Computed values

Within GGA-PBEsol, In substituting for Ge in GeTe2 (I-42d) (10% In) is found to have a lattice constant a of 5.765 Å, a c lattice constant of 11.35 Å, a mean dopant–neighbour distance over the 4 closest atoms of 2.812 Å and a volume change per atom of -1.272 %.
In substituting for Ga in CaGa2As2 (P63/mmc) (1 in 28) was studied in r2SCAN meta-GGA, where its lattice constant a equals 3.982 Å, its c lattice constant equals 16.76 Å, its mean dopant–neighbour distance over the 4 closest atoms equals 2.640 Å and its volume change per atom equals 0.582 %.
trigonal SnPt4S7Se3 (P3m1) was studied in r2SCAN+D3(BJ), where its lattice constant a equals 3.621 Å and its c lattice constant equals 26.54 Å.
Within r2SCAN meta-GGA, hexagonal ScAl3C3 (P63/mmc) is found to have a lattice constant a of 3.346 Å and a c lattice constant of 16.72 Å. In experiments on it, a = 3.355, c = 16.776 Å.
In_Cd in monoclinic MgCdZn2O4 (P2/m) (site fraction 1/4) was studied in r2SCAN meta-GGA, where its lattice constant a equals 5.362 Å, its length of lattice vector b equals 3.113 Å, its c lattice constant equals 5.410 Å, its mean dopant–neighbour distance over the 6 closest atoms equals 2.190 Å and its volume change per atom equals 1.200 %.
Within r2SCAN meta-GGA, Cl_O (site 5 of 7) in monoclinic LaTi3O7 (P21/m) (site fraction 1/28) is found to have a lattice constant a of 6.454 Å, a length of lattice vector b of 3.951 Å, a c lattice constant of 10.51 Å, a mean dopant–neighbour distance over the 3 closest atoms of 2.423 Å and a volume change per atom of 2.292 %.
Sc_Ti in trigonal TiTaNb (P3m1) (site fraction 1/9) was studied in r2SCAN meta-GGA, where its lattice constant a equals 4.655 Å, its c lattice constant equals 2.859 Å, its mean dopant–neighbour distance over the 14 closest atoms equals 3.073 Å and its volume change per atom equals 1.101 %.
Within r2SCAN meta-GGA, Al_Ni (next to 3 Cr and 9 Ni) in hexagonal CrNi5 (P-62m) (site fraction 1/30) is found to have a lattice constant a of 4.320 Å, a c lattice constant of 4.076 Å, a mean dopant–neighbour distance over the 12 closest atoms of 2.506 Å and a volume change per atom of 0.698 %.
monoclinic Cu6Zn3Sn3S8Se4 (Cm) was studied in r2SCAN meta-GGA, where its lattice constant a equals 7.799 Å, its length of lattice vector b equals 7.742 Å, its c lattice constant equals 17.02 Å and its conventional unit-cell parameter β equals 103.2 deg.
Within r2SCAN meta-GGA, tetragonal MgCd4S3Te2 (I-4m2) is found to have a lattice constant a of 4.364 Å and a c lattice constant of 30.15 Å.
Al_B (next to 1 B and 8 Fe) in orthorhombic Fe6B2Ge (Immm) (site fraction 1/8) was studied in GGA-PBEsol, where its lattice constant a equals 6.647 Å, its length of lattice vector b equals 6.957 Å, its c lattice constant equals 7.810 Å, its mean dopant–neighbour distance over the 9 closest atoms equals 2.276 Å and its volume change per atom equals 3.497 %.
Ga_Pb in rhombohedral PbRu2ZrO6 (R3) (site fraction 1/4) was studied in r2SCAN meta-GGA, where its lattice constant a equals 5.434 Å, its c lattice constant equals 13.98 Å, its mean dopant–neighbour distance over the 3 closest atoms equals 1.960 Å and its volume change per atom equals -2.485 %.
Within rVV10, rhombohedral GeBi2Te4 (R-3m) is found to have a lattice constant a of 4.431 Å and a c lattice constant of 41.93 Å. Experimentally, it has a = 4.324, c = 41.38 Å (hexagonal).
trigonal Ta2Mo2S3Se5 (P3m1) was studied in r2SCAN+rVV10, where its lattice constant a equals 3.332 Å and its c lattice constant equals 25.50 Å.
Within r2SCAN meta-GGA, Al_Zn in trigonal Ca3Ni2Zn2Sb4 (P-3m1) (site fraction 1/6) is found to have a lattice constant a of 4.334 Å, a c lattice constant of 16.20 Å, a mean dopant–neighbour distance over the 7 closest atoms of 2.894 Å and a volume change per atom of 0.408 %.
Al substituting for Pt in TiPtS4 (P-3m1) (1 in 6) was studied in r2SCAN+D3(BJ), where its lattice constant a equals 3.475 Å, its c lattice constant equals 21.55 Å, its mean dopant–neighbour distance over the 6 closest atoms equals 2.388 Å and its volume change per atom equals -1.944 %.
Within r2SCAN meta-GGA, V2NiAu (P4/mmm) is found to have a lattice constant a of 3.639 Å and a c lattice constant of 4.015 Å.
Ga_Cd (site 2 of 2) in monoclinic MgCd2Te3 (Cc) (site fraction 1/12) was studied in r2SCAN meta-GGA, where its lattice constant a equals 7.984 Å, its length of lattice vector b equals 13.85 Å, its c lattice constant equals 8.001 Å, its mean dopant–neighbour distance over the 4 closest atoms equals 2.801 Å and its volume change per atom equals 0.001 %.
Within GGA-PBEsol, Cu_Co in orthorhombic Mn2CoAl2B2 (Cmmm) (site fraction 1/5) is found to have a lattice constant a of 2.856 Å, a length of lattice vector b of 16.73 Å, a c lattice constant of 2.817 Å, a mean dopant–neighbour distance over the 8 closest atoms of 2.464 Å and a volume change per atom of 0.689 %.
Within r2SCAN meta-GGA, Bi substituting for Ga in rock-salt GaTe (Fm-3m) (1 in 27) is found to have a lattice constant a of 5.898 Å, a mean dopant–neighbour distance over the 6 closest atoms of 3.072 Å and a volume change per atom of 1.547 %.
Within r2SCAN meta-GGA, a free-standing 2D crystal of ZrPtSSe3 is found to have a lattice constant a of 3.707 Å, a length of lattice vector b of 6.156 Å and a thickness between the outermost atoms of 3.244 Å.
Within rVV10, In5Ga3Se4S4 (P3m1) is found to have a lattice constant a of 3.925 Å and a c lattice constant of 32.39 Å.
Ge_P in tetragonal In2Al2PAs3 (P-4m2) (site fraction 1/4) was studied in r2SCAN meta-GGA, where its lattice constant a equals 4.116 Å, its c lattice constant equals 11.84 Å, its mean dopant–neighbour distance over the 4 closest atoms equals 2.599 Å and its volume change per atom equals 0.734 %.
Within r2SCAN meta-GGA, Zn substituting for In (site 1 of 3) in RhIn6 (P4/mmm) (8.33% Zn) (remark: doubtful: the k-mesh, or the interpolation on it, may be too coarse) is found to have a lattice constant a of 4.576 Å and a c lattice constant of 7.720 Å.
L12 Ag3In was studied in r2SCAN meta-GGA, where its lattice constant a equals 4.185 Å. In experiments on Ag3In (Pm-3m), a = 4.144 Å (diffraction).
A (001)-oriented film of RhPt3In (thickness ≈ 8 Å, indexed as {110} in the underlying tetragonal cell) was studied in GGA-PBEsol, where its lattice constant a equals 3.925 Å, its length of lattice vector b equals 19.94 Å, its mean nearest-neighbour distance equals 2.725 Å and its thickness between the outermost atoms equals 6.368 Å.
tetragonal Fe2CoPt2Ni3 (P4mm) was studied in r2SCAN meta-GGA, where its lattice constant a equals 3.718 Å and its c lattice constant equals 7.129 Å.
Within r2SCAN meta-GGA, Ba_Y (15-fold site) in Mn5Si3-type Y5Si3 (site fraction 1/20) is found to have a lattice constant a of 8.490 Å, a c lattice constant of 6.472 Å, a mean dopant–neighbour distance over the 15 closest atoms of 3.618 Å and a volume change per atom of 2.114 %.
Within rVV10, S substituting for Se (site 1 of 4) in HfSn3Se8 (P-1) (1 in 16) is found to have a lattice constant a of 3.882 Å, a length of lattice vector b of 6.833 Å, a c lattice constant of 12.66 Å, a mean dopant–neighbour distance over the 3 closest atoms of 2.702 Å and a volume change per atom of -0.413 %.
Na substituting for Li in Li2SrSnSe4 (I-42m) (1 in 8) was studied in r2SCAN meta-GGA, where its lattice constant a equals 7.103 Å, its c lattice constant equals 8.254 Å, its mean dopant–neighbour distance over the 4 closest atoms equals 2.772 Å and its volume change per atom equals 1.246 %.
Fe_Al in tetragonal AgAlTe2 (I-42d) (dopant: Fe, 10%) was studied in HSE06 hybrid DFT, where its lattice constant a equals 6.378 Å, its c lattice constant equals 12.11 Å, its mean dopant–neighbour distance over the 4 closest atoms equals 2.616 Å and its volume change per atom equals -0.122 %.
Cu_Cd in triclinic K2BaCd2Te4 (P-1) (site fraction 1/6) was studied in r2SCAN meta-GGA, where its lattice constant a equals 4.590 Å, its length of lattice vector b equals 9.067 Å, its c lattice constant equals 9.391 Å and its volume change per atom equals -1.856 %.